compound & symmetry & case & expt. & theory & V/N [Å³/atom] \\
\hline
Zn$_{2}$CuMgSe$_{4}$ & I$\bar{4}$2m, #121 & - & - & HSE & 23 \\
Rb$_{2}$TeBr$_{4}$I$_{2}$ & C2/m, #12 & - & - & MACE-MPA-0 (machine-learned potential) & 42 \\
SrBaS$_{2}$O$_{8}$ & R$\bar{3}$, #148 & under 15 GPa & - & r²SCAN+D3(BJ)+SOC & 12 \\
Ti$_{3}$Se & Cmcm, #63 & - & - & MACE-MPA-0 (machine-learned potential) & 16 \\
Al$_{6}$AgSr & P4/mmm, #123 & - & - & r²SCAN & 21 \\
Bi$_{3}$S$_{3}$O$_{2}$ & I4/mmm, #139 & - & volume = 20.31 Å³/atom (diffraction) & r²SCAN+D3(BJ) & 21 \\
bismuthinite (Bi2S3) & Pnma & -2.4% uniaxial strain along [001] & unstrained Bi2S3 (Pnma): volume = 24.91 Å³/atom (diffraction) & SCAN+rVV10 & 25 \\
PtPdCo$_{2}$ & P4/mmm, #123 & - & - & optB86b-vdW & 13 \\
Ga6AlAs7 & R3m & - & - & r²SCAN & 23 \\
SrNa$_{2}$O$_{2}$ & P$\bar{3}$m1, #164 & - & - & GGA-PBEsol & 15 \\
Sn$_{2}$Ru & I4/mcm, #140 & +1% (110) biaxial strain & unstrained Sn2Ru (I4/mcm): volume = 19.37 Å³/atom (diffraction) & PET-OMAD-S (machine-learned potential) & 19 \\
GaAlSb$_{2}$ & P$\bar{4}$m2, #115 & - & - & optB88-vdW & 30 \\
SnRhIrHf & I$\bar{4}$m2, #119 & - & - & r²SCAN & 17 \\
Mn4Al3Si & P4/mmm & +0.75% biaxial strain in the (001) plane & - & GGA-PBEsol & 12 \\
ZrHfY$_{4}$N$_{6}$ & C2/m, #12 & - & - & r²SCAN & 14 \\
Ti$_{2}$ScKO$_{6}$ & Imm2, #44 & - & - & GGA-PBEsol & 11 \\
In2Sn2BiSb & P-4m2 & - & - & SOGGA & 31 \\
Nb6Pt3CuNi2 & C2/m & at 10 GPa & - & HSE & 15 \\
B2 VRu & Pm-3m & - & volume = 13.37 Å³/atom (diffraction) & GGA-PBEsol & 13 \\
NiCaSi$_{3}$ & I4mm, #107 & - & - & r²SCAN+SOC & 16 \\
SnIn$_{3}$Au$_{2}$ & P$\bar{4}$m2, #115 & - & - & GGA-PBEsol & 24 \\
Pt$_{2}$TiSr & Cmmm, #65 & - & - & OFR2 & 19 \\
1T-VSe2 & P-3m1 & -1.6% biaxial strain in the (0001) plane & - & r²SCAN+D3(BJ) & 20 \\
MgHfNi2 & Immm & - & - & HISS & 15 \\
In$_{6}$PAs$_{2}$Sb$_{3}$ & P3m1, #156 & - & - & r²SCAN & 31 \\
NbTl$_{2}$RbSe$_{4}$ & I$\bar{4}$2m, #121 & under 1 GPa & - & TM & 30 \\
wurtz-stannite CdAg$_{2}$SiS$_{4}$ & - & +1.2% (010) biaxial strain & - & r²SCAN & 22 \\
CaLi$_{4}$Sb$_{2}$ & R$\bar{3}$m, #166 & - & - & MS-PBEl & 22 \\
AgCuZnGeTe4 & I-4 & +1.5% biaxial strain in the (001) plane & - & MACE-MPA-0 (machine-learned potential) & 30 \\
Zr$_{2}$Ta$_{2}$GeSi & P4mm, #99 & - & - & PET-MAD-S 1.6 (machine-learned potential) & 18 \\
Ga$_{2}$AgNaS$_{4}$ & I$\bar{4}$, #82 & - & - & PBEsol+D3 & 21 \\
V$_{2}$HfB$_{6}$ & P6/mmm, #191 & - & - & HSE12 & 8 \\